Q: What does PBE0@PBE give for the (11-20) facet of ZnSiN2 (space group R3m) (6.2 Å film)?
A: The calculated E_g (direct) is 3.467 eV.

Q: What does r2SCAN meta-GGA give for Cl incorporated on the Se sublattice (ClSe) (next to 1 Hf and 2 Ta) in a sheet of HfTaSe4 (under -3% of biaxial strain in its plane, 12.5% Cl) (remark: doubtful)?
A: The work function is 5.0 eV.

Q: What does DFT (PBE) give for NaI (space group F-43m)?
A: The a-axis lattice constant is 7.157 angstrom, the ρ_calc is 2.715 g/cm³, the avg. NN distance r_NN is 3.099 angstrom and the mean Na–neighbor distance (4 nearest neighbors) is 3.099 angstrom.
Measurements on NaI (Fm-3m) find a density of 3.7 g/cm³ (Tl-activated, about 0.1 mol%).

Q: What does HSE06 hybrid DFT give for the (100) facet of Ga2S3 (space group Imm2) (5.4 Å film)?
A: The electron affinity is 3.8 eV.

Q: What does DFT-LDA give for a sheet of WMoSe4 (space group Pmma) (2 layers)?
A: The ionisation energy is 5.3 eV.

Q: What does DFT (PBE) give for the (100) surface of Ba2Sb (space group I4/mmm) (10.6 Å film)?
A: The work function is 2.1 eV.

Task: estimate the r2SCAN meta-GGA result for LiNbO3-type MnTiO3.
Answer: max. atomic spin moment m_s 4.356 Bohr magnetons
Experiment gives MnTiO3 (R3c) an ordered moment of 3.9 μB (for Mn, at 2 K, by neutron diffraction).

Q: What does MACE-MPA-0 (machine-learned potential) give for InBi (space group Immm)?
A: The volume per atom is 31 Å³/atom.
Experimentally, InBi (P4/nmm) has a volume of 29.88 Å³/atom (diffraction).